K2SiF6 (Fm-3m): calculated and measured properties

Formation energy. Calculations give -3.462 eV/atom with r2SCAN+rVV10. Experiment gives -2956 kJ/mol, or -3.4041 eV/atom (formation enthalpy, 298 K) and -2956 kJ/mol, or -3.404 eV/atom (formation enthalpy, 298.15 K, National Bureau of Standards evaluated thermochemical data).

Density. Calculations give 3.1 g/cm³ with LDA and 2.94 g/cm³ with r2SCAN+rVV10. Experiment gives 2.668 g/cm³ (hieratite, calculated from unit cell, X-ray), 2.666 g/cm³ (cubic, 290 K), 2.719 g/cm³ (hieratite, from unit cell, X-ray) and 2.75 g/cm³ (hieratite).

Volume. Calculations give 13.84 Å³/atom with r2SCAN+rVV10, 13.11 Å³/atom with LDA and 14.09 Å³/atom with PET-MAD-S 1.6+D3(BJ) (machine-learned potential). Experiment gives 14.95 Å³/atom (298 K, diffraction).